CrF3·3H2O (R3m) by r²SCAN+U+rVV10 shifted to the HSE06 gap → n∞ 1.49, ε_inf 2.21, index of refraction at 589 nm 1.50, Δn (long-wavelength limit) 0.059, birefringence value (Δn) at λ = 589 nm 0.059, reciprocal dispersive power 72
potassium barium vanadium oxide (K4BaV6O18) (R3c) by r²SCAN shifted to the HSE06 gap → n∞ 1.84, ε_inf 3.40, index of refraction at 589 nm 1.89, Δn (long-wavelength limit) 0.020, birefringence value (Δn) at λ = 589 nm 0.024, reciprocal dispersive power 23
C14H9MnO7 (P-1) by r²SCAN+rVV10 shifted to the HSE06 gap → n∞ 1.80, ε_inf 3.24, index of refraction at 589 nm 1.86, Δn (long-wavelength limit) 0.143, birefringence value (Δn) at λ = 589 nm 0.169, reciprocal dispersive power 18
C4H6CoN14 (P-1) by r²SCAN+rVV10 shifted to the HSE06 gap → n∞ 1.81, ε_inf 3.26, index of refraction at 589 nm 1.85, Δn (long-wavelength limit) 0.301, birefringence value (Δn) at λ = 589 nm 0.341, reciprocal dispersive power 26
C16H12CdCl2N4O2 (C2/c) by r²SCAN+rVV10 shifted to the HSE06 gap → n∞ 1.86, ε_inf 3.45, index of refraction at 589 nm 1.92, Δn (long-wavelength limit) 0.387, birefringence value (Δn) at λ = 589 nm 0.452, reciprocal dispersive power 18
rubidium lead samarium bromide (RbPbSmBr6) (P-31c) by r²SCAN+rVV10 shifted to the HSE06 gap → n∞ 1.86, ε_inf 3.45, index of refraction at 589 nm 1.91, Δn (long-wavelength limit) 0.040, birefringence value (Δn) at λ = 589 nm 0.048, reciprocal dispersive power 21
yttrium platinum fluoride (YPtF7) (P2_1/c) by r²SCAN shifted to the HSE06 gap → n∞ 1.62, ε_inf 2.62, index of refraction at 589 nm 1.64, Δn (long-wavelength limit) 0.012, birefringence value (Δn) at λ = 589 nm 0.013, reciprocal dispersive power 48
KBaAmWO6 (F-43m) by r²SCAN shifted to the HSE06 gap → n∞ 2.23, ε_inf 4.96, index of refraction at 589 nm 2.59, threshold energy for direct absorption of 1 per micrometer 2.23 eV, theoretical onset energy in excess of the band gap Eg 0.08 eV, threshold energy for direct absorption of 10 per micrometer 2.31 eV
Y4N2S3 (C2/c) by r²SCAN shifted to the HSE06 gap → n∞ 2.47, ε_inf 6.09, index of refraction at 589 nm 2.61, Δn (long-wavelength limit) 0.052, birefringence value (Δn) at λ = 589 nm 0.069, threshold energy for direct absorption of 1 per micrometer 2.96 eV
C6H9F6NdO9 (P-1) by r²SCAN+rVV10 shifted to the HSE06 gap → n∞ 1.52, ε_inf 2.32, index of refraction at 589 nm 1.53, Δn (long-wavelength limit) 0.115, birefringence value (Δn) at λ = 589 nm 0.122, reciprocal dispersive power 65
barium dysprosium selenide (BaDy2Se4) (Pnma) by r²SCAN+rVV10 shifted to the HSE06 gap → n∞ 2.49, ε_inf 6.21, index of refraction at 589 nm 2.67, Δn (long-wavelength limit) 0.058, birefringence value (Δn) at λ = 589 nm 0.081, threshold energy for direct absorption of 1 per micrometer 2.88 eV
RbAlP2S7 (C2) by r²SCAN+rVV10 shifted to the HSE06 gap → n∞ 2.20, ε_inf 4.84, index of refraction at 589 nm 2.29, Δn (long-wavelength limit) 0.140, birefringence value (Δn) at λ = 589 nm 0.174, reciprocal dispersive power 18
YbLiP4O12 (C2/c) by r²SCAN shifted to the HSE06 gap → n∞ 1.55, ε_inf 2.39, index of refraction at 589 nm 1.56, Δn (long-wavelength limit) 0.028, birefringence value (Δn) at λ = 589 nm 0.029, reciprocal dispersive power 100
sodium thallium neptunium chloride (NaTlNpCl6) (P-31c) by r²SCAN+rVV10 shifted to the HSE06 gap → n∞ 1.78, ε_inf 3.15, index of refraction at 589 nm 1.82, Δn (long-wavelength limit) 0.004, birefringence value (Δn) at λ = 589 nm 0.003, reciprocal dispersive power 22
rubidium calcium rhodium chloride (RbCaRhCl6) (P312) by r²SCAN+rVV10 shifted to the HSE06 gap → n∞ 1.75, ε_inf 3.05, index of refraction at 589 nm 1.79, Δn (long-wavelength limit) 0.013, birefringence value (Δn) at λ = 589 nm 0.017, reciprocal dispersive power 24
C9H12N4O4S (P-1) by r²SCAN+rVV10 shifted to the HSE06 gap → n∞ 1.74, ε_inf 3.04, index of refraction at 589 nm 1.79, Δn (long-wavelength limit) 0.369, birefringence value (Δn) at λ = 589 nm 0.420, reciprocal dispersive power 20
lead tin sulfide (Pb2SnS3) (Imm2) by r²SCAN+rVV10 shifted to the HSE06 gap → n∞ 4.25, ε_inf 18.1, index of refraction at 589 nm 4.57, Δn (long-wavelength limit) 0.111, birefringence value (Δn) at λ = 589 nm 0.250, threshold energy for direct absorption of 1 per micrometer 0.55 eV
sodium scandium indium oxide (Na2ScInO4) (P2/m) by r²SCAN shifted to the HSE06 gap → n∞ 1.85, ε_inf 3.44, index of refraction at 589 nm 1.89, Δn (long-wavelength limit) 0.096, birefringence value (Δn) at λ = 589 nm 0.104, reciprocal dispersive power 35
12R-PbI2 by r²SCAN+rVV10 shifted to the HSE06 gap → n∞ 2.45, ε_inf 6.02, index of refraction at 589 nm 2.65, Δn (long-wavelength limit) 0.041, birefringence value (Δn) at λ = 589 nm 0.059, reciprocal dispersive power 9.8 [experiment: PbI2 (P-3m1): refractive index = 2.7, electronic permittivity = 7.2 (single crystal, in the basal plane, 300 K, spectroscopic ellipsometry)]
SrSb2S4 (P21/c) by r²SCAN+rVV10 shifted to the HSE06 gap → n∞ 2.90, ε_inf 8.38, index of refraction at 589 nm 3.37, Δn (long-wavelength limit) 0.359, birefringence value (Δn) at λ = 589 nm 0.582, threshold energy for direct absorption of 1 per micrometer 2.21 eV
cesium silver aluminum bromide (CsAgAl2Br8) (P-3) by r²SCAN+rVV10 shifted to the HSE06 gap → n∞ 1.82, ε_inf 3.30, index of refraction at 589 nm 1.85, Δn (long-wavelength limit) 0.007, birefringence value (Δn) at λ = 589 nm 0.007, reciprocal dispersive power 35
La2O5C (Cmcm) by r²SCAN shifted to the HSE06 gap → n∞ 1.86, ε_inf 3.46, index of refraction at 589 nm 1.89, Δn (long-wavelength limit) 0.081, birefringence value (Δn) at λ = 589 nm 0.085, reciprocal dispersive power 46
mercury gallium chloride (HgGa2Cl8) (C2/m) by r²SCAN+rVV10 shifted to the HSE06 gap → n∞ 1.80, ε_inf 3.24, index of refraction at 589 nm 1.84, Δn (long-wavelength limit) 0.078, birefringence value (Δn) at λ = 589 nm 0.085, reciprocal dispersive power 29
copper magnesium aluminum oxide (CuMg30AlO32) (P4/mmm) by r²SCAN shifted to the HSE06 gap → n∞ 1.68, ε_inf 2.82, index of refraction at 589 nm 1.69, Δn (long-wavelength limit) 0.001, birefringence value (Δn) at λ = 589 nm 0.002, reciprocal dispersive power 70
Rb2Zn2OS2 (C2/m) by r²SCAN shifted to the HSE06 gap → n∞ 2.00, ε_inf 3.99, index of refraction at 589 nm 2.06, Δn (long-wavelength limit) 0.100, birefringence value (Δn) at λ = 589 nm 0.122, reciprocal dispersive power 21
ScCsGe2Br8 (P-3) by r²SCAN+rVV10 shifted to the HSE06 gap → n∞ 2.06, ε_inf 4.25, index of refraction at 589 nm 2.16, Δn (long-wavelength limit) 0.065, birefringence value (Δn) at λ = 589 nm 0.100, reciprocal dispersive power 14
cesium cerium scandium selenide (Cs2CeSc2Se6) (C2/m) by r²SCAN+rVV10 shifted to the HSE06 gap → n∞ 2.38, ε_inf 5.66, index of refraction at 589 nm 2.69, Δn (long-wavelength limit) 0.245, birefringence value (Δn) at λ = 589 nm 0.491, threshold energy for direct absorption of 1 per micrometer 2.33 eV
PaO5As (C2/c) by r²SCAN shifted to the HSE06 gap → n∞ 1.79, ε_inf 3.19, index of refraction at 589 nm 1.81, Δn (long-wavelength limit) 0.105, birefringence value (Δn) at λ = 589 nm 0.113, reciprocal dispersive power 40
Fe2O3 (Ia-3) by r²SCAN+U shifted to the HSE06 gap → n∞ 2.31, ε_inf 5.32, index of refraction at 589 nm 2.45, reciprocal dispersive power 11, threshold energy for direct absorption of 1 per micrometer 3.16 eV, theoretical onset energy in excess of the band gap Eg 0.07 eV [experiment: Fe2O3 (hematite, R-3c): refractive index = 3.08 (at 589 nm, mean over optical directions); Fe2O3 (α, R-3c): electronic permittivity = 6.7 (along c, 298 K, infrared-active phonon modes)]
rubidium lithium uranium sulfide (RbLi3U4S12) (Im-3) by r²SCAN shifted to the HSE06 gap → n∞ 2.66, ε_inf 7.07, index of refraction at 589 nm 3.06, threshold energy for direct absorption of 1 per micrometer 2.52 eV, theoretical onset energy in excess of the band gap Eg 0.31 eV, threshold energy for direct absorption of 10 per micrometer 2.57 eV
C5H5BO4 (P21/c) by r²SCAN+rVV10 shifted to the HSE06 gap → n∞ 1.75, ε_inf 3.05, index of refraction at 589 nm 1.80, Δn (long-wavelength limit) 0.397, birefringence value (Δn) at λ = 589 nm 0.444, reciprocal dispersive power 17
scandium aluminum chloride (ScAlCl6) (C2) by r²SCAN+rVV10 shifted to the HSE06 gap → n∞ 1.81, ε_inf 3.26, index of refraction at 589 nm 1.84, Δn (long-wavelength limit) 0.047, birefringence value (Δn) at λ = 589 nm 0.053, reciprocal dispersive power 36